First-principles data

Compound & Space group & System & lab value & Method & Remark & Result \\
\hline
hexagonal AgAuSe & P6_3/mmc & - & - & PET-MAD-S 1.6 (machine-learned potential) & doubtful: it relaxed to a cell whose proportions differ from the given one's by over 8% & wavenumber of the lowest-lying optical phonon at the Brillouin zone centre (negative if imaginary) -46.18 cm-1 \\
monoclinic ordered Ga0.25Al0.75N & Cm & +1% biaxial strain in (001), no Poisson relaxation & - & r²SCAN & - & hole effective mass (harmonic mean over directions) 0.709 m_0 \\
NbW2MoSe8 & Pmm2 & -2.25% biaxial strain in the (010) plane, other dimensions held & - & GFN1-xTB (tight binding) & - & calculated E_gap 0.0 eV \\
hexagonal BaSrPt2O6 & P-6m2 & P = 7.5 GPa & - & GGA-PBEsol & - & atomic volume 13 Å3/atom \\
orthorhombic VTaO4 & Cmmm & - & - & r²SCAN & - & electronic density of states near the Fermi level (within about 0.2 eV) 0.329 states/eV per atom; spin polarization near EF 99.76 %; maximum local spin moment 1.832 Bohr magnetons \\
orthorhombic ScHf2Nb & Pmm2 & - & - & GGA-PBE & - & electronic density of states near the Fermi level (within about 0.2 eV) 0.941 states/eV per atom; average vF 2.898 10⁵ m/s \\
orthorhombic SnGe2O6 & C222 & - & - & MACE-MPA-0 (machine-learned potential) & - & atomic volume 19 Å3/atom \\
tetragonal CaSrHf2O6 & P4/mmm & - & - & HSE06@PBE & - & calculated E_gap 5.6 eV \\
tetragonal ZrVIrSi2 & I-4m2 & same cell size and shape as ZrVCoSi2 & - & GGA-PBEsol & - & average distance from each atom to its closest neighbor 2.415 angstrom; average distance from the Ir site to its 8 nearest neighbors 2.502 angstrom \\
orthorhombic AlCu & Pmmn & +2.4% (010) biaxial strain & - & GGA-PBE & without LO-TO splitting & top zone-centre optical mode 316 cm-1 \\
trigonal ordered Ga0.5Al0.5Bi & P3m1 & uniaxial strain ∥ [0001]: -2.4%, transverse dimensions constant & - & GGA-PBEsol & - & wavenumber of the lowest-lying optical phonon at the Brillouin zone centre (negative if imaginary) 20.60 cm-1 \\
B2 nickel monoaluminide & - & - & volume 11.96 Å³/atom (diffraction) & GGA-PBE & - & atomic volume 12 Å3/atom \\